RuCo5Ni (Cm, no. 8), uniaxial strain ∥ [010]: +2.4%, transverse dimensions constant; PBE; net magnetic moment μ: 1.3 Bohr magnetons per atom
TiGe2 (Immm), on the lattice of TiSi2; PBEsol; N(E_F): 0.478 states/eV per atom; mean magnitude of the group velocity on the Fermi surface: 6.335 10⁵ m/s
ZnCd3S4 (Pm, no. 6), ordered P1 structure with 42% unlike-atom pairs; r2SCAN; ΔE vs. Cm order: -3.307 meV per atom
Pb2ZrNbO6 (P4/mmm), at 5 GPa; LDA; calculated bandgap: 0.0 eV
GdGa2AlO6 (R3, no. 146); r²SCAN+D3(BJ); maximum local spin moment: 6.753 μ_B
Ga2AlAs2Sb (P3m1, no. 156); r2SCAN; calculated direct band gap: 0.269 eV
Hf3SiO8 (P2/m), at 10 GPa; vdW-DF-C09; calculated bandgap: 3.0 eV
Au2CuSn3 (P6_3/mmc, no. 194), -1.5% (0001) biaxial strain; PET-MAD-S 1.6 (machine-learned potential); total energy per atom referenced to zero strain: 4.217 meV per atom; avg. in-plane stress (+ = tension): -2.062 GPa
TaNbAsP (Imm2, no. 44), at 7.5 GPa; SevenNet-0 (machine-learned potential); average volume per atom: 16 Å³ per atom
rock-salt MgSe (Fm-3m, no. 225); PBEsol; static dielectric constant: 17
ZrTiSi4 (F222, no. 22); PBEsol; cell parameter a: 4.926 Å; lattice constant b: 8.423 Å; lattice parameter c: 8.734 Å; calculated density: 4.608 g/cm^3; nearest-neighbor distance averaged over all atoms: 2.589 Å
Li2HgSn (F-43m, no. 216); r²SCAN+D3(BJ) (remark: doubtful: it includes the strain energy of another functional's geometry); E_form: -0.4 eV atom⁻¹
SnZn3Hf4O12 (Im-3, no. 204); MACE-MPA-0 (machine-learned potential); shear modulus (VRH average): 80.09 GPa; Hill-averaged Young's modulus: 210.7 GPa; elastic stiffness coefficient c11: 346.3 GPa; elastic stiffness coefficient c12: 111.6 GPa; elastic stiffness coefficient c44: 61.76 GPa; Poisson's ratio (Hill): 0.315
KBiPb2O6 (I-42m, no. 121); r2SCAN (remark: doubtful); calculated density: 8.562 g/cm^3; nearest-neighbor distance averaged over all atoms: 2.251 Å; lattice parameter c: 8.602 Å
InGaSSe, two-dimensional structure; PET-OMAD-S (machine-learned potential); average in-plane Young's modulus of the sheet: 58.44 N/m
In2PAs (R3m, no. 160); PBEsol (remark: without LO-TO splitting); maximum zone-center phonon frequency (no LO-TO splitting): 301 cm-1
NbTiSiGe (Pmmm, no. 47); PET-OMAD-S (machine-learned potential); bulk modulus B_0: 145 GPa
Cd2SSe (P3m1); PBE (remark: without LO-TO splitting); maximum zone-center phonon frequency (no LO-TO splitting): 248 cm-1
HgBr2 (P4_2/nmc, no. 137), -3% (001) biaxial strain; rev-vdW-DF2; average volume per atom: 33 Å³ per atom; vs experiment: unstrained HgBr2 (Cmc21): volume 32.73 Å³/atom (diffraction)
CuWO4 (P-1, no. 2), uniaxial [010] strain of +1%; PBE; maximum local spin moment: 0.610 μ_B; total energy per atom referenced to zero strain: 0.453 meV per atom; axial stress under uniaxial loading (tensile positive): 1.366 GPa; vs experiment: unstrained CuWO4 (triclinic cuproscheelite, P-1): ordered moment 0.67 μB (for Cu)
FeSn2 (I4/mcm, no. 140), AFM, alternating (110) planes; WC; density of electronic states g(E) within roughly 0.4 eV on either side of the Fermi level: 0.528 states/eV per atom; maximum local spin moment: 1.605 μ_B; vs experiment: FeSn2 (I4/mcm): ordered moment 1.7 μB (for Fe, 5 K, magnetic structure in MAGNDATA)
InAlPAs (Pmm2, no. 25), uniaxial strain ∥ [100]: +2%, transverse dimensions constant; HSE06; calculated bandgap: 1.8 eV
In2GaSb3 (P3m1, no. 156); SevenNet-l3i5 (machine-learned potential); shear modulus (VRH average): 13.73 GPa; Hill-averaged Young's modulus: 36.40 GPa; elastic stiffness coefficient c11: 56.63 GPa; elastic stiffness coefficient c12: 26.95 GPa; elastic stiffness coefficient c13: 22.83 GPa; elastic stiffness coefficient c33: 54.15 GPa
Li8ZrO6 (R-3), at 9 GPa; HSE06@PBE; calculated bandgap: 7.1 eV